First-principles data

We ran optB88-vdW on NbWS4 (R3m) and found that its mean density of states in a window of roughly ±0.2 eV centred on E_F is 0.456 states/eV per atom.
When rhombohedral La2OSeF2 (R-3m) (at a pressure of 8 GPa) is calculated with DFT-r2SCAN, the lattice parameter along the a axis is 4.064 angstrom, the lattice parameter c is 43.34 angstrom, the ρ is 6.604 g/cc, the nearest-neighbor distance averaged over all atoms is 2.479 angstrom, the shortest F nearest-neighbour distance is 2.356 angstrom and the longest F–X distance (X = first-shell neighbor) is 2.681 angstrom. Experiment gives La2OSeF2 (R-3m) at ambient pressure a = 4.181, c = 44.782 Å (single crystal, single-crystal X-ray diffraction).
We ran DFT-r2SCAN on cubic SnIr7 (Fm-3m) (in the unit cell of Pt7Sn) and found that its nearest-neighbor distance averaged over all atoms is 2.819 angstrom and its avg. NN distance at the Ir site (12 neighbors) is 2.819 angstrom.
We ran DFT-r2SCAN on Mg2LaNi (Cmcm) and found that its lattice parameter along the a axis is 4.291 angstrom, its b-axis length is 10.09 angstrom, its lattice parameter c is 8.210 angstrom, its ρ is 4.600 g/cc and its nearest-neighbor distance averaged over all atoms is 2.757 angstrom. When it is measured, a = 4.227, b = 10.303, c = 8.36 Å (diffraction, on the paper's own axes).
We ran DFT-r2SCAN on tetragonal ZnZrMg (P4/nmm) (in the unit cell of MgZrAg) and found that its c33 is 80.93 GPa, its c44 is 59.13 GPa, its Poisson's ratio (Voigt–Reuss–Hill average) is 0.244, its longitudinal sound velocity v_l (polycrystalline) is 4.514 km s⁻¹, its speed of sound (shear waves, polycrystal) is 2.627 km s⁻¹ and its Debye temperature from elastic constants is 317.6 K.
We ran rMS-RPBEl on Ag5Au2 (I4/mmm) and found that its formation energy per atom is -0.02 eV per atom.
When monoclinic Ni7Pt2Mn2 (C2/m) is calculated with DFT-r2SCAN, the mean density of states in a window of roughly ±0.4 eV centred on E_F is 0.796 states/eV per atom, the spin polarization ratio near the Fermi energy is -51.97 % and the highest spin moment of any atom is 3.614 μB.
We ran WC on trigonal VMnInF6 (P-31c) (remark: doubtful: it includes the strain energy of another functional's geometry) and found that its ΔE vs. P312 order is -0.350 meV atom⁻¹.
We ran DFT-HSE06 on orthorhombic CuAu3 (Pmmn) (biaxial ε_∥ = -0.8%, (001) plane) and found that its calculated bandgap is 0.00 eV. Experimentally, unstrained CuAu3 (ordered L1_2, Pm-3m) has a band gap of 0 eV (metallic, no gap).
We ran DFT-PBEsol on rhombohedral Mg3Zn4Se3Te4 (R3m) and found that its formation energy per atom is -0.64 eV per atom.
We ran WC on TiCoSi (Pnma) (-2% uniaxial strain along [100]) and found that its mean density of states in a window of roughly ±0.4 eV centred on E_F is 0.772 states/eV per atom.
We ran DFT-r2SCAN on cubic NiSc (Pm-3m) and found that its mean density of states in a window of roughly ±0.2 eV centred on E_F is 0.652 states/eV per atom, its avg. Fermi velocity v_F is 6.081 10⁵ m/s, its G_Hill is 48.77 GPa, its isotropic Young's modulus in the Voigt–Reuss–Hill (VRH) scheme is 128.4 GPa, its c11 is 179.0 GPa and its c12 is 85.87 GPa.